Simulation summary

[HSE06@PBE] alpha-HgI2, 2D form, 3 layers: calculated min. direct gap = 2.307 eV; vs measured: bulk HgI2 (P42/nmc): band gap 2.14 eV (300 K)
[PBE0@PBE] CdCl2 (P-4m2, tetragonal), 2D form, 2 layers (remark: doubtful: the cell may not be fully relaxed): calculated min. direct gap = 5.502 eV; vs measured: bulk CdCl2 (R-3m): band gap 6.4 eV (single crystal, near-normal-incidence reflectance)
[DFT-HSE06] ordered CdSe0.4Te0.6 (010) (Cm, monoclinic), 6.9 Å film: calculated min. direct gap = 2.220 eV
[revPBE+D3(BJ)] δ-GaSe, 2D form, 2 layers: calculated min. direct gap = 1.674 eV; vs measured: GaSe (P63mc): band gap 2.3 eV (film, 3 layers, 77 K, scanning tunnelling spectroscopy)
[HSE06@PBE] GaAlN2 (Pmn21), (100) surface, 6.3 Å film: calculated min. direct gap = 3.602 eV
[HSEsol] wolframite-type ScTaO4 (010), 11.4 Å film: calculated min. direct gap = 5.628 eV
[GLLB-SC] orthorhombic GeS (Pnma), sheet, 2 layers: calculated min. direct gap = 2.566 eV; vs measured: bulk GeS (Pnma): smallest direct gap 1.59 eV (single crystal, 295 K, photoreflectance)
[PBE0@PBE] Sr2NF (R-3m), (11-20) surface, 7.6 Å film: calculated min. direct gap = 2.137 eV
[DFT (LDA)] ordered Sn0.25Ge0.75 (11-20) (P3m1, trigonal), 6.2 Å film, hydrogen-capped: calculated min. direct gap = 1.870 eV
[HSE06@PBE] CdSnO3, (0001) film, about 15 Å thick (on the ordered crystal's own axes): calculated min. direct gap = 3.115 eV
[DFT (LDA)] Li2CaSiO4 (I-42m, tetragonal): calculated min. direct gap = 5.913 eV
[DFT-PBE] SiGe (R-3m), (11-20) surface, 5.9 Å film, hydrogen-capped: calculated min. direct gap = 1.551 eV
[DFT-HSE06] Ge2SbBiSe5 (P3m1): calculated min. direct gap = 0.570 eV
[HSE06@PBE] AgReO4 (001) (I4_1/a, tetragonal), 5.7 Å film: calculated min. direct gap = 3.886 eV
[HSE06@PBE] Hf4Se3S5 (Cm), sheet, 1 layer: calculated min. direct gap = 1.697 eV
[DFT-PBE] rocksalt AgCl (001) (Fm-3m, cubic), 11.2 Å film: calculated min. direct gap = 2.233 eV; vs measured: bulk AgCl (Fm-3m): smallest direct gap 5.1 eV (roughly, at an unstated temperature, from the absorption edge)
[HSE06@PBE] Bi2O2ClBr (P21/m), sheet, 1 layer: calculated min. direct gap = 3.611 eV
[rev-vdW-DF2] GeBiSbTe4 (R3m, rhombohedral), 2D form, 1 layer: calculated min. direct gap = 0.617 eV; vs measured: bulk GeBiSbTe4 (trigonal, R-3m): band gap 0.2 eV
[DFT-HSE06] ScCu2InO4 (11-20) (P-3m1, trigonal), 8.1 Å film: calculated min. direct gap = 1.761 eV
[DFT-PBEsol] Ba3ZnP2S (110) (P4/mmm, tetragonal), 9.9 Å film: calculated min. direct gap = 0.637 eV
[RPBE] BAlN2 (010) (Pmn2_1, orthorhombic), 20.2 Å film (remark: doubtful: the gap is so narrow that the bands may be crossed or inverted): calculated min. direct gap = 0.268 eV
[HSE06@PBE] AuAlSe2 (Pmn2_1, orthorhombic): calculated min. direct gap = 1.009 eV
[SCAN] quartz (SiO2) (P3_221, trigonal), (0001) slab, 16.4 Å film: calculated min. direct gap = 4.485 eV; vs measured: bulk SiO2 (P42/mnm): optical gap 8.75 eV (single crystal, 290 K, optical absorption threshold)
[PBE0@PBE] In2PAs (P3m1), (11-20) surface, 4.2 Å film: calculated min. direct gap = 3.193 eV
[HSE06@PBE] InGa2P3 (110) (Cmc2_1, orthorhombic), 11.6 Å film: calculated min. direct gap = 2.380 eV
[DFT-HSE06] B4 MgO (10-10), 8.6 Å film: calculated min. direct gap = 4.484 eV; vs measured: bulk MgO (Fm-3m): band gap 7.7 eV (approximate)
[HSE06@PBE] ordered W0.5Mo0.5S2 (Pm, monoclinic), 2D form, 1 layer: calculated min. direct gap = 2.372 eV; vs measured: bulk W0.5Mo0.5S2 (alloy, P63/mmc): smallest direct gap 1.85 eV (photoluminescence)
[PBE0@PBE] CdZnCl2Br2 (Cm, monoclinic), 2D form, 2 layers: calculated min. direct gap = 5.409 eV
[DFT-HSE06] InGaAlSb3 (Imm2), (100) surface, 11.1 Å film: calculated min. direct gap = 1.217 eV
[DFT (LDA)] ZnGeN2 (P2_1/c, monoclinic): calculated min. direct gap = 1.762 eV; vs measured: ZnGeN2 (Pna21): band gap 3.4 eV (vapor-liquid-solid grown, photoluminescence)
[DFT-HSE06] c-BAs (110), 15.3 Å film: calculated min. direct gap = 2.266 eV; vs measured: bulk BAs (zinc blende, F-43m): smallest direct gap 4.12 eV (300 K, spectroscopic ellipsometry)
[DFT (LDA)] ordered ZnS0.6Se0.4 (R3m, rhombohedral): calculated min. direct gap = 1.317 eV